{"formula": "KNaSr3Ir8Si8", "sg": "I4mm, #107", "xc": "r²SCAN+rVV10", "mean atomic volume [A^3/atom]": 18.7}
{"formula": "AgMgCdAlTe4", "sg": "I-4, #82", "xc": "HSE06+D3", "mean atomic volume [A^3/atom]": 30.9}
{"formula": "lutetium gold scandium oxide (LuAu3Sc2O6)", "sg": "P6_3/mcm, #193", "xc": "DFT-r2SCAN", "mean atomic volume [A^3/atom]": 14.4}
{"formula": "MgAl2GeO6", "sg": "R3", "xc": "DFT-r2SCAN", "mean atomic volume [A^3/atom]": 9.0}
{"formula": "tantalum carbide (Ta15C16)", "sg": "Im-3m, #229", "xc": "DFT-r2SCAN", "mean atomic volume [A^3/atom]": 11.4}
{"formula": "manganese titanium nitride (MnTiN2)", "sg": "P4/nmm, #129", "xc": "DFT-r2SCAN", "mean atomic volume [A^3/atom]": 9.5}
{"formula": "K2Na intermetallic", "sg": "P4_2/mnm, #136", "xc": "DFT-r2SCAN", "mean atomic volume [A^3/atom]": 61.8}
{"formula": "Rh5Pt2 intermetallic", "sg": "R-3m, #166", "xc": "DFT-r2SCAN", "mean atomic volume [A^3/atom]": 14.2}
{"formula": "Pb15GdAsS15", "sg": "R-3m", "xc": "r²SCAN+rVV10", "mean atomic volume [A^3/atom]": 26.2}
{"formula": "cesium scandium sulfide (Cs3Sc8S12)", "sg": "P2/m, #10", "xc": "DFT-r2SCAN", "mean atomic volume [A^3/atom]": 23.9}
{"formula": "cesium sodium platinum telluride (CsNaPtTe3)", "sg": "P2_1/m, #11", "xc": "r²SCAN+rVV10", "mean atomic volume [A^3/atom]": 37.4}
{"formula": "Y2SiO5 (YSO)", "sg": "P2_1/c, #14", "observed": "Y2SiO5 (C2/c): volume 13.83 Å³/atom (diffraction)", "xc": "DFT-r2SCAN", "mean atomic volume [A^3/atom]": 12.5}
{"formula": "cesium tantalum arsenide (CsTaAs2)", "sg": "C2/c, #15", "xc": "DFT-r2SCAN", "mean atomic volume [A^3/atom]": 38.3}
{"formula": "SrMgB2O5", "sg": "Pbca, #61", "xc": "DFT-r2SCAN", "mean atomic volume [A^3/atom]": 10.8}
{"formula": "potassium cadmium telluride (K12Cd6Te11)", "sg": "P1, #1", "xc": "DFT-r2SCAN", "mean atomic volume [A^3/atom]": 39.4}
{"formula": "CuBSe2", "sg": "C222, #21", "xc": "r²SCAN+rVV10", "mean atomic volume [A^3/atom]": 16.7}
{"formula": "BaSrBiScO6", "sg": "R3, #146", "xc": "DFT-r2SCAN", "mean atomic volume [A^3/atom]": 14.3}
{"formula": "Mg6NiFeO8", "sg": "I4/mmm", "xc": "r²SCAN+U", "mean atomic volume [A^3/atom]": 9.4}
{"formula": "SbP5", "sg": "P2/m, #10", "xc": "r²SCAN+rVV10", "mean atomic volume [A^3/atom]": 22.5}
{"formula": "barium iridium oxide (Ba4Ir9O27)", "sg": "P-3m1, #164", "xc": "DFT-r2SCAN", "mean atomic volume [A^3/atom]": 15.3}
{"formula": "ZnAlSbTe", "sg": "R3m", "xc": "r²SCAN+rVV10", "mean atomic volume [A^3/atom]": 28.7}
{"formula": "ZnCr2O5", "sg": "Cmcm", "xc": "DFT-HSE06", "mean atomic volume [A^3/atom]": 10.7}
{"formula": "La3N2F2", "sg": "R-3m, #166", "xc": "r²SCAN+D4", "mean atomic volume [A^3/atom]": 17.9}
{"formula": "Ti3Cr2Si3", "sg": "C2/m", "xc": "DFT-r2SCAN", "mean atomic volume [A^3/atom]": 14.0}